1. Ta2C (space group P-31m): PET-OMAD-S (machine-learned potential) formation energy from the elements -0.66 eV/atom [experimental value: Ta2C (hexagonal, P-3m1): formation enthalpy -213.4 kJ/mol (298 K)]
2. tetragonal CdCN₂ (space group I4̄2d), cell parameters taken from ZnCN₂: DFT (PBEsol) lowest zone-center optical phonon frequency (negative if imaginary) -79.41 cm-1, n_avg (long-wavelength limit, mean over directions) 2.076, ne − no 0.385
3. rhombohedral TlCu₂InCl₆ (space group R3̄), at a pressure of 2 GPa: evGW0@r2SCAN calculated direct gap Eg,dir 3.553 eV
4. tetragonal Ca₃AgGa₂ (space group P4/mmm): HSEsol density of electronic states g(E) within roughly 0.2 eV on either side of the Fermi level 0.405 states/eV per atom
5. Sc2Ti2BiSb (space group I4mm): DFT (r2SCAN) lowest zone-center optical phonon frequency (negative if imaginary) 82.08 cm-1
6. 6H-ZnS, at a pressure of 1.5 GPa: r2SCANh V/N 19.2 Å^3/atom [experimental value: ZnS (16-layer polytype, P63mc) at ambient pressure: volume 19.78 Å³/atom (diffraction)]
7. NaAlAsH (space group P63mc): DFT (PBEsol) lowest zone-center optical phonon frequency (negative if imaginary) 58.21 cm-1, average high-frequency dielectric constant 6.726, n_avg (long-wavelength limit, mean over directions) 2.594, ne − no -0.505
8. monoclinic LaYTl₂S₄ (space group P2/m), (001) biaxial strain, ε = +2.4%: DFT (r2SCAN) V/N 28.6 Å^3/atom
9. tetragonal ZnInGaS₄ (space group I4̄), cell parameters taken from ZnInGaSe₄: DFT (r2SCAN) mean NN distance 2.377 angstrom, average distance from the S site to its 3 nearest neighbors 2.426 angstrom
10. tetragonal TaGeP (space group P4/nmm): DFT (PBEsol) lowest zone-center optical phonon frequency (negative if imaginary) 90.88 cm-1
11. AgAuSn (space group I4mm): AM05 V/N 19.2 Å^3/atom
12. Ba2GaO4 (space group I4/mmm): r2SCAN+SOC calculated E_gap 0.00 eV
13. trigonal ordered In₀.₅Al₂.₅N₂P (space group P3m1), cell parameters taken from GaAl₅N₄P₂: r2SCAN+D4 density of electronic states g(E) within roughly 0.4 eV on either side of the Fermi level 0.111 states/eV per atom
14. tetragonal Lu₂Pd₂PBiO₂ (space group P4mm): DFT (r2SCAN) volumetric mass density 9.647 g cm⁻³, mean NN distance 2.335 angstrom, lattice parameter a 3.872 angstrom, lattice parameter c 9.586 angstrom, average distance from the Lu site to its 4 nearest neighbors 2.199 angstrom
15. Hf2RhNi (space group P4/mmm): PET-OMat-S (machine-learned potential) (remark: without LO-TO splitting) highest phonon wavenumber at q = 0 (without LO–TO splitting) 159 cm-1
16. TiWAl (space group P63/mmc): DFT (PBEsol) formation energy from the elements -0.21 eV/atom